DFT (LDA) predicts that a N atom occupying an O lattice site (NO) in α-quartz silicon dioxide (P3121) (x_N = 5.56%) has a net spin moment of the cell of 1 μB and a largest spin moment on one atom of 0.688 μB. DFT (LDA) predicts that a neutral vacant Se site (VSe) in a sheet of hafnium(IV) selenide (supercell of 36 atoms) has a largest spin moment on one atom of 0.006 μB. DFT (LDA) predicts that Sn3Ga2In (I-4m2) (remark: doubtful: the cell and its end members may not have kept one structure) has an energy of mixing from GaSn and InSn in the I-4m2 structure of 13.83 meV/atom. DFT (LDA) predicts that ZnCdO2 (Cmmm) has a shear modulus (Hill average) of 17.49 GPa and a Young's modulus (Hill average) of 50.20 GPa. SevenNet-l3i5 (machine-learned potential) gives Ga2Al10C3 (C2) a volume of 19.5 Å³ per atom. Experiment gives Pt2Si (I4/mmm) a = 3.933, c = 5.91 Å (α, ZrH2 type, at 34 at.% Si). DFT (PBE) predicts that Pt2Si (I4/mmm) has a lattice constant a of 3.968 Å and a lattice constant c of 6.021 Å. DFT (PBE) gives the (1 0 0) face of BiSrO2Br (Cmcm) (d_slab = 11.7 Å) an ionization energy of 5.98 eV. DFT (PBEsol) predicts that an O atom occupying a N lattice site (ON) in Al2NP (P3m1) (substituted fraction x = 1/9) (remark: doubtful) has a substitution energy of -1.70 eV. DFT (PBE) predicts that the (1 0 0) face of Ti4O5 (I4/m) (d_slab = 13.3 Å) has a work function of 2.62 eV. DFT (LDA) gives the (100) surface of HfTi5N6 (C2/m) (13.5 Å film) a density of states within about 0.2 eV of the Fermi level of 0.398 states/eV per atom. DFT (PBEsol) gives a neutral vacant N site (VN) (site 5 of 8) in Si3Ge3N8 (Pm) (28-atom cell, chemical potentials of the pure elements) a formation energy of 2.70 eV. Experiment gives Al2O3 (amorphous) an electron affinity of 3 eV. DFT (PBE) predicts that the (11-20) face of aluminium oxide (R3m) (d_slab = 10.6 Å) has an electron affinity of 3.12 eV. PET-OMat-S (machine-learned potential) predicts that Zn substituting for Ga in ScGaAl2N4 (Pm) (1 in 4) has a substitution energy of 1.89 eV. DFT (LDA) gives InGaNSb (R3m) a theoretical band gap of 0.00 eV. r2SCAN+rVV10 gives PbBr2 (P63mc) (remark: doubtful) a hole mass (harmonic mean over directions) of 0.989 m_e. DFT (PBEsol) predicts that rock-salt hafnium monocarbide (Fm-3m) has a volume of 12.3 Å³ per atom. PET-OMAD-S (machine-learned potential) predicts that the (0 0 1) face of C49 titanium disilicide (d_slab = 5.4 Å) has a surface energy of 1.94 J/m². rev-vdW-DF2 gives a 2D slab of 1T-chromium ditelluride (1 layer thick) a work function of 5.30 eV. PBE0 predicts that AlIn3P2As2 (Pm) has a theoretical band gap of 1.85 eV. LDA (VWN) gives Pb3Se2Te (Immm) a theoretical smallest direct gap of 0.339 eV. DFT (PBE) gives the (101) surface of NiIn2 (I4/mcm) (10.5 Å film) (remark: doubtful) a density of states within about 0.2 eV of the Fermi level of 0.609 states/eV per atom. In experiments on AgLi (Pm-3m), the volume is 15.90 Å³/atom (diffraction). LAK gives CsCl-type AgLi a volume of 17.2 Å³ per atom. DFT (PBE) gives the (10-11) face of Al3Cu2 (P-3m1) (d_slab = 8.8 Å) a mean distance to the nearest neighbour of 2.484 Å, a distance between the film's outermost nuclei of 7.244 Å and a shortest distance between two atoms of 2.472 Å. DFT (PBE) gives Pt2GeSi (P21/m) a formation energy of -0.57 eV per atom.